MoTaSe4 in P-6m2, on the lattice of MoVSe4 | r2SCAN+D3(BJ) | density of states N(E) averaged over approximately E_F ± 0.2 eV: 0.410 states/eV per atom
Ga2Cu4Zr3 in P-62m | optB88-vdW | density of states N(E) averaged over approximately E_F ± 0.2 eV: 0.586 states/eV per atom
Ir4As4TeSe3 in R3 | r²SCAN | cell volume per atom: 18.3 Å^3/atom
Cr2W in Fd-3m | SevenNet-l3i5 (machine-learned potential) (remark: without LO-TO splitting) | ω_max(Γ): 275 cm^-1
TaK3SeTe3 in R3m, +1.6% axial strain in the [1-100] direction | TASK | theoretical E_g: 2.25 eV
β-GaSe in P6_3/mmc, at 1 GPa | rev-vdW-DF2 | cell volume per atom: 24.2 Å^3/atom [observed: GaSe (P63/mmc) at ambient pressure: volume 24.24 Å³/atom (diffraction)]
Al7P2As3Sb2 in R3m | PBEsol | min. optical phonon freq. at Γ (imag. as negative): 35.01 cm^-1
Sr2Pb2Ge2Sb3As in Cm | PBEsol | ΔE_f: -0.36 eV per atom
SnTiSeTe3 in P3m1 | rVV10 | ΔE_f: -0.27 eV per atom
SnCuRh2 in P4/mmm | PET-OMat-S (machine-learned potential) | min. optical phonon freq. at Γ (imag. as negative): 72.66 cm^-1
CaAs2O6 in C2/m | PET-MAD-S 1.6 (machine-learned potential) (remark: without LO-TO splitting) | ω_max(Γ): 984 cm^-1
karelianite (V2O3), (10-10)-plane biaxial strain: -2% | r²SCAN | density of states N(E) averaged over approximately E_F ± 0.2 eV: 0.396 states/eV per atom | spin polarisation in the vicinity of the Fermi level: 100 % | largest local magnetic moment (spin contribution): 1.638 μB [observed: unstrained V2O3 (R-3c): ordered moment 1.2 μB (for V)]